Calculations on K2AgPSe4 (Fddd) with r²SCAN+rVV10 yield a theoretical least direct gap of 1.93 eV. With HSE, we obtain for iridium(III) iodide (IrI3) (C2/m) a theoretical least direct gap of 2.25 eV, a theoretical band gap with spin-orbit coupling of 2.17 eV and a theoretical least direct gap with spin-orbit coupling of 2.17 eV. When IrI3 (C2/m) is measured, the band gap is 1.49 eV (powder, 295 K, diffuse reflectance). Calculations on Sr3Sc2(SeO3)6 (R-3c) with HSE yield a theoretical least direct gap of 5.50 eV and a theoretical band gap with spin-orbit coupling of 5.50 eV. Calculations on Bi2Ge2O7 (C2/m) with HSE yield a theoretical least direct gap of 3.16 eV, a theoretical band gap with spin-orbit coupling of 2.77 eV and a theoretical least direct gap with spin-orbit coupling of 2.77 eV. With HSE, we obtain for CdIn2GeAs4 (I-42m) a theoretical least direct gap of 0.47 eV, a theoretical band gap with spin-orbit coupling of 0.38 eV and a theoretical least direct gap with spin-orbit coupling of 0.38 eV. With HSE, we obtain for BaSn3S4 (Pm) a theoretical least direct gap of 1.27 eV, a theoretical band gap with spin-orbit coupling of 1.21 eV and a theoretical least direct gap with spin-orbit coupling of 1.21 eV. Calculations on AgInGeS4 (I-4) with r²SCAN yield a theoretical least direct gap of 1.97 eV. Calculations on K2Na2F5 (C2/m) with HSE yield a theoretical least direct gap of 2.64 eV.